{"compound": "CuInO2", "space_group": "P-6m2", "method": "PW91", "magnetic moment [μB per atom]": 0.07}
{"compound": "CoPtNi", "space_group": "Imm2", "method": "GGA-PBEsol", "magnetic moment [μB per atom]": 0.94}
{"compound": "CFe2S", "space_group": "Pmc21", "method": "SCAN", "magnetic moment [μB per atom]": 0.23}
{"compound": "FeZnGeO4", "space_group": "Pnma", "method": "r²SCAN", "magnetic moment [μB per atom]": 0.00}
{"compound": "CoCu3", "space_group": "Pmm2", "method": "RPBE", "magnetic moment [μB per atom]": 0.37}
{"compound": "MnGe", "space_group": "P213", "method": "GGA-PBEsol", "magnetic moment [μB per atom]": 0.94, "experiment": "saturation moment per atom = 1 μB (cubic B20 (FeSi type), ceramic, high-field magnetisation)"}
{"compound": "murdochite-type Ni6MnO8", "space_group": "Fm-3m", "method": "LDA", "remark": "not the ground state", "magnetic moment [μB per atom]": 0.00}
{"compound": "Cu7NiO8", "space_group": "R-3m", "method": "PBE+U", "magnetic moment [μB per atom]": 0.08}
{"compound": "NaCrO2", "space_group": "C2/m", "system": "on the lattice of CuCrO2", "method": "LDA+U", "magnetic moment [μB per atom]": 0.00}
{"compound": "FeO3Zr", "space_group": "R3c", "method": "GGA-PBE", "magnetic moment [μB per atom]": 0.00}
{"compound": "Al8Lu2V", "space_group": "P4/mmm", "method": "GGA-PBE", "magnetic moment [μB per atom]": 0.02}
{"compound": "BiInMn2O6", "space_group": "R3", "method": "r²SCAN", "magnetic moment [μB per atom]": 0.80}
{"compound": "CoMnNi3Pt3", "space_group": "P-4m2", "system": "-2.25% (001) biaxial strain", "method": "WC", "magnetic moment [μB per atom]": 0.01}
{"compound": "Fe4Co3Ni", "space_group": "P4/mmm", "system": "+1.5% uniaxial strain along [110]", "method": "GGA-PBE", "magnetic moment [μB per atom]": 2.16}
{"compound": "Fe5Mn2Pt", "space_group": "Amm2", "method": "GGA-PBE", "magnetic moment [μB per atom]": 1.91}
{"compound": "Ba3Nb2VO9", "space_group": "P-3m1", "method": "r²SCAN", "magnetic moment [μB per atom]": 0.20}